First-principles data

1. Cr<sub>2</sub>Ca<sub>3</sub>O<sub>7</sub> (space group #139): HSE06 hybrid DFT (remark: not the ground state) net magnetization 0.33 μ_B/atom
2. Mn2FeSn (space group P4/mmm), on the lattice of Mn2FeGe: r2SCAN meta-GGA (remark: doubtful: it relaxed to a cell whose proportions differ from the given one's by over 8%) net magnetization 2.04 μ_B/atom; vs measured: unstrained Mn2FeSn (alloy, P63/mmc): saturation moment per atom = 1.045 μB (5 K, neutron powder diffraction)
3. CaMnAu2 (space group Fm-3m): DFT (PBEsol) net magnetization 1.08 μ_B/atom
4. MnPt<sub>2</sub>Fe (space group #47): vdW-DF-cx (remark: not the ground state) net magnetization 1.85 μ_B/atom
5. Cr<sub>2</sub>CaS<sub>4</sub> (space group #10), ++− spin pattern: WC net magnetization 0.29 μ_B/atom
6. CuIr<sub>6</sub>Fe (space group #123): HSE06 hybrid DFT net magnetization 0.74 μ_B/atom
7. CuAlCo<sub>5</sub> (space group #107), -0.8% biaxial strain parallel to (001): r2SCAN meta-GGA net magnetization 1.15 μ_B/atom
8. Pt<sub>6</sub>CrV (space group #187): DFT-LDA net magnetization 0.28 μ_B/atom
9. Ni3Sn-type SnMn<sub>3</sub>, under 2 GPa pressure: PBEsol+SOC net magnetization 2.38 μ_B/atom
10. Ni<sub>8</sub>N (space group #225), +1% uniaxial deformation along [001]: LAK net magnetization 0.56 μ_B/atom
11. SnPu<sub>3</sub> (space group #99): rMS-RPBEl net magnetization 0.00 μ_B/atom
12. InCu<sub>4</sub>Co (space group #216), +1.6% biaxial strain parallel to (001): r2SCAN meta-GGA (remark: doubtful: the cells may be in different spin or electronic states, so their differences needn't come from the stated change) net magnetization 0.33 μ_B/atom